DFT results

1. SrPtCl6 (space group No. 166): PET-OMat-S+D3(BJ) (machine-learned potential) elastic constant C11 13.08 GPa, elastic constant C12 10.41 GPa, elastic constant C13 25.27 GPa, elastic constant C33 76.03 GPa, elastic constant C44 26.82 GPa
2. Ba4Hg2AsP3 (space group No. 1), P1-ordered, unlike-pair fraction 44%: GGA-PBEsol (remark: doubtful: it relaxed to a cell whose proportions differ from the given one's by over 8%) energy of formation -0.89 eV/atom
3. Hf4Ti2SiGe3 (space group Amm2), -1.2% uniaxial strain along [100]: SOGGA volume 17.1 Å³/atom
4. MoNi3Ag4 (space group R3m): GGA-PBEsol density of states within about 0.2 eV of the Fermi level 0.976 states/eV per atom, spin polarisation near the Fermi level -38.09 %, largest spin moment on one atom 0.549 μB
5. GaNbO4 (space group No. 30): MS2 (remark: doubtful) hole mass (harmonic mean over directions) 2.135 m_e
6. Nb3WO6 (space group No. 146): PET-OMAD-S (machine-learned potential) lowest optical phonon at the zone centre (negative if imaginary) 174.1 cm⁻¹
7. HfIr5In4 (space group No. 123): PET-OMat-S (machine-learned potential) bulk modulus 176 GPa
8. Sn7S2Se2Te3 (space group No. 12), -3% axial strain in the [100] direction: PET-OMAD-S (machine-learned potential) energy relative to the unstrained cell 5.935 meV/atom, uniaxial stress, positive in tension -2.323 GPa
9. RuN3O3Cl (space group No. 186): rVV10 bulk modulus 14 GPa
10. Na2LiAu3C6 (space group No. 155): DFT-LDA mean electron mass 0.26 m_e
11. Hf2SnS2Se4 (space group No. 156), P = 3 GPa: rev-vdW-DF2 calculated smallest direct gap 1.070 eV
12. ZrTi2C (space group Cmmm): PET-OMat-S (machine-learned potential) energy of formation -0.45 eV/atom
13. C6Cl4O2 (space group P21/c), at 1.5 GPa: HSE06+D3(BJ) volume 15.4 Å³/atom; vs measured: C6Cl4O2 (P21/c) at ambient pressure: volume 16.71 Å³/atom (123 K, diffraction)
14. In4BaAs2 (space group No. 166), at the lattice parameters of Li4BaAs2: HSE06 hybrid DFT calculated band gap 0.00 eV
15. GaAl2N3 (space group Imm2): TASK (remark: doubtful) hole mass (harmonic mean over directions) 0.642 m_e
16. Sn3MgS4 (space group No. 221): PET-OMat-S (machine-learned potential) longitudinal speed of sound in a polycrystal 4.689 km/s, transverse speed of sound in a polycrystal 2.531 km/s, elastic Debye temperature 293.3 K
17. YAuO2 (space group No. 194), -3% axial strain in the [11-20] direction: PET-OMAD-S+D3(BJ) (machine-learned potential) volume 15.5 Å³/atom
18. Fr2KAlCl6 (space group No. 225): HSE06 hybrid DFT onset of strong absorption (10 per μm) 7.298 eV, reflectance at 589 nm 6.263 %, refractive index at 589 nm 1.668, extinction coefficient at 589 nm 0.000, refractive index at 193 nm 1.965, extinction coefficient at 193 nm 0.064
19. Nb2S3Te, sheet, -1.6% uniaxial strain along a shortest lattice vector: r2SCAN meta-GGA (remark: doubtful) work function 5.91 eV
20. RbCu2Zn2As3 (space group No. 115): HSE06 hybrid DFT density of states within about 0.2 eV of the Fermi level 0.316 states/eV per atom
21. SnBiSe3 (space group No. 148), biaxial ε_∥ = -1.6%, (0001) plane: PET-OMat-S+D3(BJ) (machine-learned potential) volume 28.0 Å³/atom
22. LiZnFeO3 (space group No. 5): GGA-PBEsol (remark: doubtful: it relaxed to a cell whose proportions differ from the given one's by over 8%) mean electron mass 3.00 m_e
23. MnZn7 (space group No. 166): PBEsol+DMFT largest lasting moment of a d shell in the paramagnet 2.347 μB, largest instantaneous moment of a d shell 2.777 μB
24. La3TiSb5 (space group P63/mcm), -2% uniaxial strain along [11-20]: r2SCAN meta-GGA calculated band gap 0.00 eV